Calculated properties

1. tetragonal InTe: M05-2X (remark: doubtful) calculated E_gap 2.58 eV [lab value: band gap = 0.22 eV (polycrystal, optical absorption)]
2. HfInPd6 (P4/mmm): hybrid DFT (HSE06) calculated E_gap 0.00 eV
3. ordered Zn0.25Hg0.75S0.25Se0.5Te0.25 (Pmm2): DFT-PBEsol G_Hill 16.62 GPa, isotropic Young's modulus in the Voigt–Reuss–Hill (VRH) scheme 45.06 GPa, maximum zone-centre phonon frequency ω_max of the modelled cell 248.4 cm^-1, ΔE_mix vs. Pmm2 Hg4SSe2Te and Pmm2 Zn4SSe2Te 6.839 meV per atom, Hill-averaged Poisson ratio 0.356, polycrystalline longitudinal sound velocity 3.150 km s⁻¹
4. WAl2 (Cmcm): hybrid DFT (HSE06) (remark: without LO-TO splitting) highest optical phonon frequency at Γ 434 cm^-1
5. MgYCu2 (Fm-3m): DFT (r2SCAN) (remark: without LO-TO splitting) highest optical phonon frequency at Γ 237 cm^-1
6. Ti3WIn2 (P4/mmm): HISS calculated E_gap 0.00 eV
7. RbLi2As (R3m): PET-OMat-S (machine-learned potential) volume per atom 27.8 Å³/atom
8. Br6HfIn2 (C2/m): DD-RSH-CAM+SOC calculated E_gap 4.13 eV